DFT results

PBE+D3(BJ) run on Sb10Se3 (R-3m) finished: N(E) within ~0.4 eV of EF = 0.185 states/eV per atom
GGA-PBEsol run on ZrNiSi4 (P2/c) finished: N(E) within ~0.4 eV of EF = 0.434 states/eV per atom
PBEsol+SOC run on Lu2ScMg9 (P-3m1) finished: N(E) within ~0.4 eV of EF = 0.806 states/eV per atom
GGA-PBE run on ordered Ta1.5Nb1.5RuC2 (P-3m1), uniaxial strain ∥ [1-100]: -2% finished: N(E) within ~0.4 eV of EF = 0.566 states/eV per atom, strain energy per atom = 5.812 meV/atom, σ_uniaxial (tensile > 0) = -7.076 GPa
PBE+rVV10L run on VNbO4 (I-4m2), FM ordering finished: N(E) within ~0.4 eV of EF = 0.515 states/eV per atom, degree of spin polarisation around EF = 86.98 %, largest atomic spin magnetic moment = 1.657 μ_B
r²SCAN run on Al6N3P2As (P3m1), on the lattice of Ga6N3P2As finished: N(E) within ~0.4 eV of EF = 0.040 states/eV per atom
r²SCAN run on Hf3Ti2Ga3 (P6_3/mcm), +2.4% biaxial strain parallel to (0001) (remark: doubtful: the average over energy may be far from the value at the Fermi level itself, and can even change the other way) finished: N(E) within ~0.4 eV of EF = 0.853 states/eV per atom
GGA-PBE run on In2Al4N5P (P3m1), +1% biaxial strain in (0001), no Poisson relaxation finished: N(E) within ~0.4 eV of EF = 0.042 states/eV per atom
GGA-PBE run on Ba3ZrTi2Se9 (P4mm) finished: N(E) within ~0.4 eV of EF = 0.262 states/eV per atom
WC run on Sn (Pm-3m), started as R-3m finished: N(E) within ~0.4 eV of EF = 0.583 states/eV per atom
GGA-PBEsol run on InVSe4 (P2_1/c), uniaxial strain ∥ [010]: +1% finished: N(E) within ~0.4 eV of EF = 0.532 states/eV per atom, degree of spin polarisation around EF = 14.33 %, largest atomic spin magnetic moment = 1.476 μ_B, strain energy per atom = 0.737 meV/atom, σ_uniaxial (tensile > 0) = 1.142 GPa
optB88-vdW run on LaIBr (P-3m1), P-3m1 configuration, 10% heteroatomic pairs (remark: doubtful) finished: N(E) within ~0.4 eV of EF = 0.850 states/eV per atom
GGA-PBEsol run on ordered W0.375Mo0.625N (P-6m2), -1.5% biaxial strain parallel to (0001) finished: N(E) within ~0.4 eV of EF = 0.384 states/eV per atom, strain energy per atom = 11.50 meV/atom, average in-plane stress (tensile positive) = -12.35 GPa
GGA-PBEsol run on Hf2ZrTaO8 (Pmm2), +0.5% biaxial strain parallel to (001) (remark: doubtful) finished: N(E) within ~0.4 eV of EF = 0.291 states/eV per atom
GGA-PBE run on NaYIr5Ag5 (Cmm2), under 9 GPa finished: N(E) within ~0.4 eV of EF = 0.613 states/eV per atom
PW91 run on ordered PtS0.5Se1.5 (P-1) finished: N(E) within ~0.4 eV of EF = 0.223 states/eV per atom
rSCAN run on Co4NiSi10 (Immm), at 2 GPa finished: N(E) within ~0.4 eV of EF = 0.269 states/eV per atom
GGA-PBEsol run on Ti3VO8 (C222), uniaxial strain ∥ [100]: -2% (remark: doubtful) finished: N(E) within ~0.4 eV of EF = 0.280 states/eV per atom, degree of spin polarisation around EF = 86.90 %
r²SCAN run on CoWP (Pnma), under 3 GPa finished: N(E) within ~0.4 eV of EF = 0.548 states/eV per atom
r²SCAN run on spinel Fe2TiO4 (Fd-3m) finished: N(E) within ~0.4 eV of EF = 0.433 states/eV per atom, degree of spin polarisation around EF = -100 %, largest atomic spin magnetic moment = 3.643 μ_B; vs measured: Fe2TiO4 (phase not stated): ordered moment 4.2 μB (for Fe, 4.2 K)
GGA-PBEsol run on Nb7Co6 (R-3m), +2% biaxial strain in the (0001) plane finished: N(E) within ~0.4 eV of EF = 1.063 states/eV per atom, strain energy per atom = 13.01 meV/atom, average in-plane stress (tensile positive) = 7.451 GPa
GGA-PBE run on ordered PtIn1.5Al0.5 (Cmmm), -4.5% biaxial strain parallel to (001) finished: N(E) within ~0.4 eV of EF = 0.350 states/eV per atom
DFT-LDA run on IrPt3Ni4Si8 (Pm) finished: N(E) within ~0.4 eV of EF = 0.270 states/eV per atom
r²SCAN run on Pb3Si5C4Ge4 (P3m1), under 5 GPa finished: N(E) within ~0.4 eV of EF = 0.153 states/eV per atom
GGA-PBEsol run on AgH2N (I-4), under 2 GPa finished: N(E) within ~0.4 eV of EF = 0.143 states/eV per atom
GGA-PBEsol run on Sr2CuTl2O6 (Cmce), -1.6% uniaxial strain along [010] finished: N(E) within ~0.4 eV of EF = 0.141 states/eV per atom, strain energy per atom = 1.215 meV/atom, σ_uniaxial (tensile > 0) = -1.470 GPa
PBE+D3(BJ) run on W2MoTaS8 (P-6m2) (remark: doubtful) finished: N(E) within ~0.4 eV of EF = 0.173 states/eV per atom
r²SCAN run on LiZnC12 (P6/mmm), -0.8% biaxial strain parallel to (11-20) finished: N(E) within ~0.4 eV of EF = 0.127 states/eV per atom
GGA-PBEsol run on Pb3HfTi2Se9 (Cmmm) finished: N(E) within ~0.4 eV of EF = 0.360 states/eV per atom
GGA-PBE run on NaNbO2 (P3m1) finished: N(E) within ~0.4 eV of EF = 0.441 states/eV per atom, energy difference ΔE with respect to the P63/mmc ordered configuration = 569.1 meV/atom
GGA-PBE run on ReSTe (Pm) finished: N(E) within ~0.4 eV of EF = 0.338 states/eV per atom
revPBE run on brunogeierite (GeFe2O4), under 12 GPa finished: N(E) within ~0.4 eV of EF = 0.448 states/eV per atom, degree of spin polarisation around EF = -99.45 %, largest atomic spin magnetic moment = 3.569 μ_B; vs measured: GeFe2O4 (Fd-3m): ordered moment 4.05 μB (for Fe, the largest amplitude of a modulated moment, at 1.8 K, by neutron diffraction, on a powder)